Compound & Space group & System & experiment & Theory & Average volume per atom [Å³ per atom] \\
\hline
ordered In$_{0.5}$Ga$_{0.5}$ & R$\bar{3}$m & - & - & DFT (LDA) & 22 \\
Al$_{5}$P$_{2}$As$_{2}$Sb & R3m & - & - & GFN1-xTB (tight binding) & 22 \\
PdNi$_{3}$Si$_{4}$ & Pm & uniaxially strained by +1% along [100] & - & PET-OMat-S (machine-learned potential) & 13 \\
tetragonal PbWO$_{4}$ & - & at p = 6 GPa & PbWO4 (I41/a) at ambient pressure: volume = 14.87 Å³/atom (1 K, diffraction) & DFT (PBE) & 15 \\
W$_{2}$Mo$_{2}$SeTe$_{7}$ & Pm & biaxially strained by -1% in the (001) plane & - & PBE+D3(BJ) & 24 \\
Sc$_{2}$GaN$_{3}$ & P$\bar{3}$m1 & - & - & DFT (PBE) & 11 \\
TiIrCo$_{2}$ & P4/mmm & biaxially strained by -1% in the (110) plane & - & DFT (r2SCAN) & 12 \\
CuPt-ordered GaAlAs2 & R3m & - & - & PET-MAD-S 1.6+D3(BJ) (machine-learned potential) & 23 \\
ordered W$_{0.5}$Mo$_{1.5}$N & Imm2 & biaxially strained by +1.5% in the (001) plane & - & DFT (PBEsol) & 12 \\
2H-GaSb & - & - & - & MACE-MPA-0 (machine-learned potential) & 30 \\
Sr$_{3}$CaV$_{2}$O$_{9}$ & P$\bar{6}$2c & - & - & PBE+U & 14 \\
CsInO$_{2}$ & P6$_{3}$/mmc & at p = 8 GPa & - & DFT (LDA) & 15 \\